DFT results

compound  space group  case  method  remark  VBM depth below vacuum [eV]  experiment
ordered Si0.5Ge0.5(11-20) slab  R-3m, no. 166  6.0 Å layer with hydrogen surface passivation  DFT-PBEsol  -  4.73  -
SrHfCO(11-20) slab  R3m, no. 160  3.4-Å-thick slab  DFT-PBE  -  2.85  -
ZrV2O6H2  -  neutral hydrogen vacancy in a sheet, 33 atoms/cell  DFT-PBE  doubtful  5.79  -
FeCl3  -  2D form  DFT-PBEsol  not the ground state  7.17  -
MoSeTe  P-3m1, no. 164  2D form, 1-layer slab  rSCAN  doubtful  4.95  -
InGaAlAs3(100) slab  Imm2, no. 44  10.3-Å-thick slab  HSE06@PBE  -  5.31  -
α-SnSe  -  2D form, layer count 2  DFT (LDA)  -  4.58  SnSe (orthorhombic (GeS-type, Pnma)): ionisation energy 4.92 eV ((100) face, XPS secondary cut-off)
GeBiSbTe2Se2  -  2D form  DFT-PBEsol  -  5.58  -
ordered ZnSe0.5Te0.5(11-20) slab  R3m, no. 160  6.2-Å-thick slab  DFT-PBEsol  -  5.41  -
Ga5P4Sb  Imm2  (100) surface, 4.0 Å film  HSE06@PBE  -  5.86  -
MgGeO2(001) slab  Pnma, no. 62  10.1-Å-thick slab  DFT (LDA)  -  5.66  -
ordered AlAs0.5Sb0.5(11-20) slab  R3m, no. 160  10.6-Å-thick slab  DFT-PBE  -  4.98  -
anatase HfO2(001) slab  -  7.9-Å-thick slab  DFT-r2SCAN  -  6.16  -
PbSiGe2  R3m  (11-20) surface, 4.2 Å film  DFT (LDA)  -  4.85  -
zinc-blende AlP(110) slab  F-43m, no. 216  17.5-Å-thick slab  DFT-PBE  -  5.70  -
ordered GaTe0.5Se0.5  -  2D form  DFT-PBE  doubtful  5.22  -
ordered GaAs0.2Sb0.8(100) slab  I-4m2, no. 119  4.3-Å-thick slab  DFT-PBE  -  4.80  -
wurtzite ZnS(11-20) slab  -  3.8-Å-thick slab  PW91+U  -  6.65  ZnS (phase not stated): ionisation energy 7.6 eV
MgO(110) slab  Fm-3m, no. 225  8.8-Å-thick slab  HSE06@PBE  -  5.96  MgO (Fm-3m): ionisation energy 6.7 eV (MIES)
GaAlN2  R3m  (11-20) surface, 9.4 Å film  PBE+D4  -  5.67  -
ordered Na0.5Li0.5Cl(110) slab  P4/mmm, no. 123  5.4-Å-thick slab  DFT-HSE06  -  7.91  -
wurtzite CdSe(11-20) slab  P63mc, no. 186  4.3-Å-thick slab  PBE+D3(BJ)  -  6.00  CdSe (P63mc): ionisation energy 6.62 eV (photoemission)
AlN(110) slab  F-43m, no. 216  4.7-Å-thick slab  DFT (LDA)  -  5.34  AlN (P63mc): ionisation energy 9.5 eV (air-exposed epitaxial film, unchanged after sputter and anneal, synchrotron ARUPS)
rock-salt CaSe(001) slab  -  14.7-Å-thick slab  DFT-PBE  -  4.80  -